Calculated properties

* CuLiNaPS4 (I-4), (001) in-plane biaxial strain of -0.8%: r²SCAN strain energy 0.312 meV atom⁻¹, direction-averaged in-plane stress σip (positive for tension) -0.331 GPa
* monoclinic HfO2 (P21/c), applied [001]–[010] shear of +1.12%: PBEsol (remark: without LO-TO splitting) highest Γ-point phonon frequency 756 cm⁻¹; vs experiment: unstrained HfO2 (P21/c): highest zone-centre phonon 773 cm⁻¹ (Raman scattering)
* TiInSb (P4/nmm): PBEsol D(E) averaged from about 0.2 eV below to about 0.2 eV above EF 0.848 states/eV per atom, Hill shear modulus 39.53 GPa, VRH Young's modulus 103.3 GPa, elastic stiffness constant C11 136.5 GPa, elastic stiffness constant C12 89.68 GPa, elastic stiffness constant C13 51.11 GPa
* MnPd (Cmmm): PBEsol (remark: not the ground state) theoretical density 9.340 g/cm³, mean nearest-neighbor separation 2.644 angstrom, unit-cell parameter a 3.458 angstrom, length of lattice vector b 12.45 angstrom, length of lattice vector c 4.000 angstrom, ⟨dNN⟩ (Pd site, 12-fold coordination) 2.742 angstrom
* Hf2Au3Ag (P4mm): PET-OMat-S (machine-learned potential) atomic volume 18.7 Å^3/atom
* Ga2ZnO4 (Imma): HISS Hill shear modulus 97.54 GPa, VRH Young's modulus 255.4 GPa, VRH Poisson's ratio 0.309, longitudinal wave velocity of the polycrystalline aggregate 7.476 km s⁻¹, polycrystalline shear wave velocity 3.927 km s⁻¹, θD from the mean sound velocity 605.2 K; vs experiment: Ga2ZnO4 (Fd-3m): Young's modulus 227 GPa (polycrystal)
* Cr2LuSi2 (I4/mmm): HSE06 computed E_gap 0.00 eV
* In5As2Sb3 (Imm2): r²SCAN (remark: without LO-TO splitting) highest Γ-point phonon frequency 213 cm⁻¹
* CaFe2O4-type In2SrO4, (010) in-plane biaxial strain of -2%: r²SCAN atomic volume 12.9 Å^3/atom; vs experiment: unstrained In2SrO4 (Pnma): volume 13.10 Å³/atom (diffraction)
* NiRhW6 (Pm-3): r2SCAN+rVV10 D(E) averaged from about 0.2 eV below to about 0.2 eV above EF 1.072 states/eV per atom
* Zn2SiO4 (I-42m): LAK computed smallest direct gap 3.941 eV; vs experiment: Zn2SiO4 (willemite, R-3): band gap 5.4 eV
* MgYLa2O (P4/mmm): PBEsol atomic volume 24.4 Å^3/atom
* Al3GaAs3Sb (Cm), -1.5% biaxial strain parallel to (100), zero out-of-plane strain: DD-RSH-CAM computed smallest direct gap 1.674 eV
* Sr3Lu4O9 (R32): HISS+SOC computed E_gap 5.46 eV
* GaNiFe2 (F-43m): r2SCAN-L atomic volume 11.7 Å^3/atom; vs experiment: GaNiFe2 (Fm-3m): volume 12.07 Å³/atom (diffraction)
* SnTi2CaSrO8 (Cm): Hartree-Fock (remark: doubtful: the cell is unstable against strain in DFT) Hill shear modulus 62.12 GPa, VRH Young's modulus 162.5 GPa, VRH Poisson's ratio 0.308, longitudinal wave velocity of the polycrystalline aggregate 7.109 km s⁻¹, polycrystalline shear wave velocity 3.745 km s⁻¹, θD from the mean sound velocity 522.8 K
* W3Mo3Al2 (P-4m2): r²SCAN theoretical density 12.03 g/cm³, mean nearest-neighbor separation 2.718 angstrom, unit-cell parameter a 4.331 angstrom, length of lattice vector c 6.572 angstrom, ⟨dNN⟩ (Al site, 12-fold coordination) 2.833 angstrom
* AlScN2 (C2/m): PET-OMAD-S (machine-learned potential) Hill shear modulus 82.23 GPa, VRH Young's modulus 214.1 GPa, VRH Poisson's ratio 0.302, longitudinal wave velocity of the polycrystalline aggregate 8.937 km s⁻¹, polycrystalline shear wave velocity 4.763 km s⁻¹, θD from the mean sound velocity 703.0 K
* CdZr2 (I4/mmm): r²SCAN (remark: without LO-TO splitting) highest Γ-point phonon frequency 171 cm⁻¹
* SnTi2PbO6 (Amm2), (001) in-plane biaxial strain of +2.4%: r²SCAN atomic volume 13.3 Å^3/atom
* Sn2LiNa3O6 (P1): MS0 (remark: doubtful) orientationally averaged effective hole mass (harmonic average) 2.752 m0
* ZrOHI (R-3m): B1WC computed smallest direct gap 3.235 eV
* AlGaIn2P4 (I-4): HSE06 (remark: doubtful: it includes the strain energy of another functional's geometry) mixing energy relative to In3AlP4 and Ga3AlP4 in the I-42m structure 3.421 meV atom⁻¹
* Ga2InPAs2 (I-4m2): PBEsol+D3 computed E_gap 0.49 eV
* Ga2Cu2TeS3 (C2): PBEsol conduction-band effective mass 0.10 m0
* AlZn2Cu4 (I4/mmm): HISS+SOC computed E_gap 0.00 eV
* HfRb2ClBr5 (I4mm): HSE06 computed smallest direct gap 4.334 eV
* HfSSe (P3m1), at 1.5 GPa: rVV10 (remark: without LO-TO splitting) highest Γ-point phonon frequency 317 cm⁻¹
* Pd2P4S5O7 (P1): vdW-DF2 (remark: doubtful: the cell and its end members may not have kept one structure) mixing energy relative to PdP2O6 and PdP2S6 in the Pmna structure 14.27 meV atom⁻¹
* IrNaTe2 (P63/mmc), (0001) in-plane biaxial strain of +0.75%: MS1 strain energy 1.110 meV atom⁻¹, direction-averaged in-plane stress σip (positive for tension) 0.974 GPa
* Sn4SSe2Te (P2/m): r2SCAN+rVV10 ΔEf -0.38 eV atom⁻¹
* MoZr2HfN4 (Pmmm): BEEF-vdW computed E_gap 0.00 eV